First-principles data

At the DFT-PBEsol level, Al2 Ru3 Sc1 [P-3m1] shows a density of states N(E) averaged over approximately E<sub>F</sub> ± 0.4 eV of 0.859 states/eV per atom.
According to DFT-PBEsol, substitutional zinc on the gallium site (Zn<sub>Ga</sub>) in zincblende GaSb [F-43m] (1 of 16 replaced) (remark: doubtful: it includes the strain energy of another functional's geometry) has a substitution energy of 0.52 eV.
According to DFT-r2SCAN, Ba1 F6 Sn1(11-20) surface [R-3] (7.6 Å thick layer) has an ionization energy of 9.87 eV.
According to DFT-PBEsol, Mo4GaSe8 [F-43m] has a volume of 19.9 Å^3/atom. As measured, Mo4GaSe8 (F-43m) has a volume of 20.20 Å³/atom (65 K, diffraction).
At the HSE06@PBE level, the (010) surface of BiNbO4 [P2/c] (17.2 Å film) shows a computed E<sub>g</sub> (direct) of 3.924 eV. In experiments on BiNbO4 (P-1), the optical gap is 3.36 eV (at an unstated temperature, by diffuse reflectance, on a polycrystal).
According to rev-vdW-DF2, Hf2CN [P4/mmm] has a computed band gap of 0.00 eV.
At the PET-OMAD-S (machine-learned potential) level, C1 Hf3 N3 Zr1 [R3m] shows a softest optical mode frequency at q = 0 (negative if unstable) of 91.81 cm⁻¹.
At the DFT-r2SCAN level, O4 Si1 Sn1(010) surface [Cmmm] (12.7 Å thick layer) shows a CBM depth below vacuum of 5.31 eV.
At the SCAN level, Sr2TiTaO6 [P4/mmm] shows a density of states N(E) averaged over approximately E<sub>F</sub> ± 0.4 eV of 0.210 states/eV per atom.
At the PET-OMAD-S (machine-learned potential) level, Ca1 Se4 Zn3 [Amm2] shows a volume of 26.3 Å^3/atom.
At the LAK level, a neutral Zn vacancy in ZnAl2O4 spinel [Fd-3m] (28-atom cell, from the pure elements) (remark: doubtful: it includes the strain energy of another functional's geometry) shows a formation enthalpy of 7.07 eV.
According to DFT-r2SCAN, D023-ZrGa<sub>3</sub> [I4/mmm] (remark: doubtful: it includes the strain energy of another functional's geometry) has an E<sub>form</sub> of -0.52 eV/atom.